Simulation summary

Na2MoO4 (sodium molybdate) in Fd-3m / vdW-DF2 / a-axis length 9.229 Å [experimental value: a = 9.109 Å (298 K, time-of-flight neutron powder diffraction)]
cubic strontium chloride / vdW-DF-cx / a-axis length 6.936 Å [experimental value: a = 6.98 Å (C1 (fluorite or antifluorite type))]
spinel manganese thiochromite / DFT-LDA / a-axis length 9.691 Å [experimental value: a = 10.11 Å (spinel)]
rock-salt cobalt(II) oxide in Fm-3m / r2SCAN meta-GGA / a-axis length 4.230 Å [experimental value: a = 4.26 Å (experimental column of Table I)]
Sn4As3 in R-3m / vdW-DF3-opt2 / a-axis length 4.123 Å / unit cell dimension c 36.382 Å [experimental value: a = 4.09, c = 36.06 Å (laitakarite type)]
rock-salt CaS in Fm-3m / r²SCANh / a-axis length 5.696 Å [experimental value: a = 5.68 Å (NaCl type, 298 K)]
EuK2SiSe5 in P21/c / optB88-vdW / a-axis length 11.704 Å / b 9.831 Å / unit cell dimension c 8.851 Å / angle β between lattice vectors a and c 90.61 degrees
Li2SO4·H2O in P21 / vdW-DF-cx / a-axis length 5.519 Å / b 4.847 Å / unit cell dimension c 8.216 Å / angle β between lattice vectors a and c 106.94 degrees [experimental value: a = 5.448, b = 4.834, c = 8.141 Å (single crystal, 90 K, single-crystal X-ray diffraction, on the paper's own axes)]
antifluorite sodium selenide / r²SCAN-L / a-axis length 6.738 Å [experimental value: a = 6.823 Å (antifluorite)]
SrFe12O19 in P63/mmc / DFT-LDA / a-axis length 5.469 Å / unit cell dimension c 21.847 Å [experimental value: a = 5.885 Å (magnetoplumbite)]
CdSb-type zinc monoarsenide / revPBE+D3 / a-axis length 5.605 Å / b 7.181 Å / unit cell dimension c 7.442 Å [experimental value: a = 5.673, b = 7.275, c = 7.557 Å (300 K, diffraction, on the paper's own axes)]
AgAsSe2 in R-3m / GGA-PBE / a-axis length 3.923 Å / unit cell dimension c 19.669 Å [experimental value: a = 3.915, c = 20.376 Å (diffraction)]
rock-salt NaBr in Fm-3m / vdW-DF-cx / a-axis length 5.983 Å [experimental value: a = 5.94 Å (NaCl structure, x-ray diffraction)]
LiClO4 (lithium perchlorate) in Pnma / BLYP / a-axis length 8.830 Å / b 7.158 Å / unit cell dimension c 5.018 Å [experimental value: a = 8.645, b = 6.851, c = 4.825 Å (173 K, diffraction, on the paper's own axes)]
Ir3Ge7-type molybdenum antimonide / vdW-DF2 / a-axis length 10.018 Å [experimental value: a = 9.591 Å (Ir3Ge7 type)]
A15 GaMo3 / optB86b-vdW / a-axis length 4.940 Å [experimental value: a = 4.943 Å (β-W type)]
Er2Ba3P4S16 in Pbcn / BEEF-vdW / a-axis length 19.482 Å / b 10.433 Å / unit cell dimension c 12.793 Å [experimental value: a = 19.078, b = 10.241, c = 12.568 Å (293 K, diffraction, on the paper's own axes)]
Ni2Mo3O8 in P63mc / rev-vdW-DF2 / a-axis length 5.757 Å / unit cell dimension c 9.809 Å [experimental value: a = 5.757, c = 9.88 Å (300 K, powder diffraction)]
Ce3Pd3Bi4 in I-43d / vdW-DF-cx / a-axis length 9.913 Å [experimental value: a = 10.052 Å (X-ray diffraction)]
rock-salt silver chloride in Fm-3m / LAK / a-axis length 5.681 Å [experimental value: a = 5.55 Å]
γ-Ni31Si12 / r²SCAN0 / a-axis length 6.567 Å / unit cell dimension c 12.236 Å [experimental value: a = 6.671, c = 12.288 Å (diffraction)]
B2 GaRu / DFT-LDA / a-axis length 2.966 Å [experimental value: a = 3.01 Å (diffraction)]
ZnSc2S4 in Fd-3m / B3LYP / a-axis length 10.631 Å [experimental value: a = 10.483 Å (spinel)]
HgYCsSe3 in Cmcm / HSE06+D3 / a-axis length 4.179 Å / b 15.566 Å / unit cell dimension c 10.902 Å [experimental value: a = 4.223, b = 15.839, c = 10.997 Å (153 K, diffraction, on the paper's own axes)]
tetragonal lead titanate / HSE06 hybrid DFT / a-axis length 3.809 Å / unit cell dimension c 4.663 Å [experimental value: a = 3.902, c = 4.143 Å (tetragonal perovskite)]
NiCr2O4 in Fd-3m / RPBE / a-axis length 8.423 Å [experimental value: a = 8.316 Å (spinel)]
DyVO4 in I41/amd / revPBE / a-axis length 7.252 Å / unit cell dimension c 6.342 Å [experimental value: a = 7.145, c = 6.31 Å (zircon type)]
livingstonite (HgSb4S8) / RPBE (remark: it relaxed far from the starting structure) / a-axis length 28.562 Å / b 4.957 Å / unit cell dimension c 30.946 Å / angle β between lattice vectors a and c 102.64 degrees
Ni4B3 in Pnma / r²SCAN+D3 / a-axis length 11.782 Å / b 2.968 Å / unit cell dimension c 6.483 Å [experimental value: a = 11.954, b = 2.982, c = 6.568 Å (diffraction, on the paper's own axes)]
ilmenite iron(II) titanate in R-3 / HSE06 hybrid DFT / a-axis length 5.077 Å / unit cell dimension c 14.128 Å [experimental value: a = 5.088, c = 14.093 Å (ilmenite)]
Os (osmium) in P63/mmc / GGA-PBE / a-axis length 2.754 Å / unit cell dimension c 4.346 Å [experimental value: a = 2.735, c = 4.319 Å (hcp, 298 K)]
SnGa4Ba4Se12 in P-421c / revPBE+D3 / a-axis length 13.582 Å / unit cell dimension c 6.430 Å [experimental value: a = 13.607, c = 6.51 Å (tetragonal)]